Simulation summary

- KB3H3 (space group #225): PBE0@PBE computed largest energy gap near the Fermi level 6.720 eV, computed HOMO-LUMO gap 6.720 eV
- Bi4Sb2Te9 (space group #2): HSEsol computed largest energy gap near the Fermi level 0.627 eV, computed HOMO-LUMO gap 0.627 eV
- TlGaSSe (space group P3m1), neutral S vacancy (next to 3 Tl), 32-atom cell: HSE03 computed largest energy gap near the Fermi level 0.732 eV, computed HOMO-LUMO gap 0.732 eV
- half-Heusler TiCoSb, substitutional Sn on the Sb site, substituted fraction x = 1/8: DFT (PBEsol) (remark: doubtful: the moment doesn't fit the electron count, so bands are partly filled on this k-mesh) computed largest energy gap near the Fermi level 0.984 eV, computed HOMO-LUMO gap 0.000 eV
- In2PAs (space group #156), neutral As antisite on the P site, 36-atom supercell: HSE06@PBE computed largest energy gap near the Fermi level 0.861 eV, computed HOMO-LUMO gap 0.861 eV
- Al2AsSb (space group #156): r2SCAN meta-GGA computed largest energy gap near the Fermi level 0.879 eV, computed HOMO-LUMO gap 0.879 eV
- HfTi2SiO8 (space group Pm), F substituting for O (site 8 of 8), 12.5% F: DFT (PBEsol) computed largest energy gap near the Fermi level 2.731 eV, computed HOMO-LUMO gap 0.000 eV
- Mo4S3Se2Te3 (space group #8): HSE06 hybrid DFT computed largest energy gap near the Fermi level 0.989 eV, computed HOMO-LUMO gap 0.989 eV
- HgCdSeTe (space group #160), neutral Se antisite on the Te site, 28-atom supercell: r2SCAN0 computed largest energy gap near the Fermi level 1.341 eV, computed HOMO-LUMO gap 1.341 eV
- HfZr2TiO8 (space group Pm): HSE06 hybrid DFT computed largest energy gap near the Fermi level 3.923 eV, computed HOMO-LUMO gap 3.923 eV
- Mg2SnGeO6 (space group #146), neutral Sn monovacancy, 40-atom supercell: DFT (PBE) computed largest energy gap near the Fermi level 2.228 eV, computed HOMO-LUMO gap 0.000 eV
- R-Nb2O5 (space group #12): HSE06@PBE computed largest energy gap near the Fermi level 4.057 eV, computed HOMO-LUMO gap 4.057 eV [experiment: Nb2O5 (phase not stated): band gap = 3.48 eV]
- BiFe2AlO6 (space group #146), neutral Al monovacancy, 40-atom supercell: AM05 computed largest energy gap near the Fermi level 0.271 eV, computed HOMO-LUMO gap 0.271 eV
- Ba2CaWO6 (space group I4/m): r2SCAN+rVV10 computed largest energy gap near the Fermi level 3.337 eV, computed HOMO-LUMO gap 3.337 eV [experiment: optical gap = 3.6 eV (at room temperature, from the onset of optical absorption)]
- calcite (CaCO3), substitutional F on the O site, substituted fraction x = 1/24: r2SCAN meta-GGA computed largest energy gap near the Fermi level 4.523 eV, computed HOMO-LUMO gap 1.100 eV
- Cs4TiGeCl12 (space group #166), neutral Cl monovacancy (next to 1 Ti), 36-atom supercell: DFT (PBE) (remark: doubtful: the moment doesn't fit the electron count, so bands are partly filled on this k-mesh) computed largest energy gap near the Fermi level 2.146 eV, computed HOMO-LUMO gap 0.000 eV